Computed values

r²SCAN run on MnAgO4 (space group P21/c) finished: calculated Eg = 0.7 eV
HSE06 run on Ta4Sr5O15 (space group P-3c1) finished: calculated Eg = 4.7 eV; vs lab value: Ta4Sr5O15 (P-3m1): band gap 4.75 eV (powder)
r²SCAN run on PtGe64 (space group R-3m) finished: mass density = 5.43 g cm⁻³, energy relative to competing phases = 40 meV/atom, energy of cohesion = 3.88 eV per atom
RPBE run on AlMoHf (001) (space group Cmcm), slab: large finished: E_ads of CO (RPBE) = -1.763 eV
r2SCAN+rVV10 run on GaLa6Si2 (space group P-62m) finished: net spin moment = 0.0 μB per atom
r²SCAN run on Zn2CaN2 (space group P-3m1) finished: highest hole effective mass in any crystal direction = 1.49 m0, splitting between the top two valence bands at the VBM = 0.00 eV, smallest separation ΔE_min to the next band for near-edge hole states = 0.00 eV, splitting between the spin-up and spin-down valence band maxima = 0.00 eV
r2SCANh run on Sc15Bi16SbO48 (space group R3) finished: calculated Eg^SOC = 2.42 eV, mass density = 7.36 g cm⁻³, energy relative to competing phases = 56 meV/atom
G0W0 from r2SCAN (with r2SCAN's spin-orbit coupling added) run on SnNb2CP6O24 (space group R3) finished: calculated spin-orbit-corrected G0W0 minimum direct gap = 5.18 eV, calculated offset of the smallest direct gap above the band gap in G0W0 with SOC = 0.03 eV